formula	symmetry	theory	remark	atomic volume [Å³ per atom]	measured
TlSe-type TlInS2	I4/mcm	DFT-PBEsol	-	24.8	TlInS2 (P63/mmc): volume = 23.43 Å³/atom (diffraction)
L12 TiZn₃	-	SevenNet-l3i5 (machine-learned potential)	-	15.1	volume = 15.20 Å³/atom (diffraction)
monoclinic ordered Si₀.₇₅Ge₀.₂₅O₂	No. 5	PET-OMat-S (machine-learned potential)	-	15.3	-
orthorhombic ordered Ga₀.₄Al₀.₆P₀.₄As₀.₆	No. 44	DFT-PBEsol	-	21.8	-
Pb2SeTe	P-1	DFT-r2SCAN	-	32.1	-
monoclinic TaVMo₈Ge₃Si₃	No. 5	DFT-PBE	-	14.8	-
orthorhombic ordered Sn₀.₁Si₀.₄Ge₀.₅	No. 44	DFT-PBE	-	23.4	-
rutile VO₂	No. 136	SevenNet-0 (machine-learned potential)	doubtful: it relaxed to a cell whose proportions differ from the given one's by over 8%	10.3	volume = 9.77 Å³/atom (diffraction)
trigonal TiO₂	No. 152	rigid-ion Morse (force field)	-	19.2	TiO2 (P42/mnm): volume = 10.41 Å³/atom (diffraction)
trigonal GaAl₂P₃	No. 156	PET-OMat-S (machine-learned potential)	-	20.9	-
PtPdNi2Si4	Pm	DFT-PBEsol	-	13.3	-
CoCu4	C2/m	DFT-PBEsol	-	11.1	-
RuCuAl4	I422	DFT-PBEsol	-	15.1	-
Zn2CdS3	Cmc21	Stillinger-Weber (force field)	-	21.4	-
tetragonal InGa₂PSb₂	No. 119	PET-OMat-S (machine-learned potential)	-	28.8	-
Ge2SnSiO8	Immm	rigid-ion Morse (force field)	-	9.8	-
Na	Im-3m	DFT-PBE	-	36.5	volume = 39.49 Å³/atom (293 K, diffraction)
monoclinic ordered In₀.₈Ga₀.₂Sb₀.₆As₀.₄	No. 8	MACE-MPA-0+D3(BJ) (machine-learned potential)	-	31.0	-
rhombohedral Cd₂AsPSe₆	No. 146	rVV10	-	26.0	-
MgZnSe2	P3m1	AM05	-	25.2	-
monoclinic Mn₂CoZnF₈	No. 10	DFT-PBE	-	12.9	-
Pb2TeS	R-3m	PET-OMAD-S (machine-learned potential)	-	29.4	-
PdZnAl	F-43m	DFT-PBEsol	-	16.8	-
AgAuCu2In8	P422	SevenNet-0 (machine-learned potential)	-	21.9	-